Calculated properties

| Compound | Symmetry | System | experiment | Theory | Calculated E$_{g}$ [eV] |
|---|---|---|---|---|---|
| cubic NiCs$_{2}$H$_{6}$Kr | Fm$\bar{3}$m | ISPIN = 1 | - | r²SCAN+rVV10 | 4.0 |
| LaLuO3 | Cmcm | - | LaLuO3 (Pnma): optical gap 5.6 eV (at an unstated temperature, on a single crystal) | HSE06 | 3.6 |